First-principles data

## 6H-ZnS in P6₃mc, (101̄0) slab, 4.4 Å slab
LDA results
CBM depth below vacuum: 4.26 eV
measured: ZnS (cubic, F-43m): electron affinity 3.9 eV (298 K)

## Zr₃TaTe₈ in P2/m, isolated sheet, 2 monolayers
PBE+D3(BJ) results
mean NN distance: 2.846 Å
vertical distance between the top and bottom atoms: 10.31 Å
mean interlayer d-spacing: 6.567 Å

## ordered InSe₀.₅S₀.₅ in R3m, isolated sheet, 1-layer
rVV10 results
remark: doubtful
ionisation energy: 6.41 eV

## orthorhombic SrCuO₂, K-for-Sr substitution, sublattice concentration 1/8
SevenNet-0 (machine-learned potential) results
energy of substitution: 2.79 eV

## In₂Ga₂TeSe₃ in Fmm2
PET-OMAD-S (machine-learned potential) results
enthalpy of formation: -0.41 eV per atom

## GeSi₂ in P3m1, neutral Ge vacancy defect (next to 4 Ge), supercell of 48 atoms
RPBE results
computed gap between the highest occupied and lowest unoccupied levels: 0.000 eV

## ordered Si₀.₃₇₅Ge₀.₆₂₅ in P4̄3m
PBEsol results
polycrystalline shear modulus in the Voigt-Reuss-Hill approximation: 54.20 GPa
VRH-averaged elastic modulus E: 132.1 GPa
ν_VRH: 0.219
empirically predicted hardness H_V: 8.184 GPa
longitudinal sound speed in the polycrystalline material: 5.948 km/s
transverse sound velocity v_t of the polycrystalline aggregate: 3.568 km/s

## 3R-GaSe, isolated sheet, 3 monolayers
WC results
remark: doubtful
ionisation energy: 5.19 eV
measured: GaSe (phase not stated): ionisation energy 5.4 eV

## InGaSe2 in R3m, sheet, 2 layers
PBE+D3(BJ) results
remark: doubtful
CBM depth below vacuum: 4.36 eV

## cubic SrSi₂
revPBE results
remark: doubtful: it includes the strain energy of another functional's geometry
enthalpy of formation: -0.33 eV per atom
measured: SrSi2 (I41/amd): formation enthalpy -120.9 kJ/mol (298 K, Knudsen effusion mass spectrometry and weight loss)

## Pb₂HfZrO₆ in R3m, neutral Pb vacancy defect (site 1 of 2), supercell of 30 atoms
revPBE results
remark: doubtful: the moment doesn't fit the electron count, so bands are partly filled on this k-mesh
net spin magnetisation per cell: 1.777 Bohr magnetons
largest local magnetic moment (spin contribution): 0.247 Bohr magnetons

## SnSeS in Imma, (110) slab, 10.6 Å slab
HSE06@PBE results
CBM depth below vacuum: 5.05 eV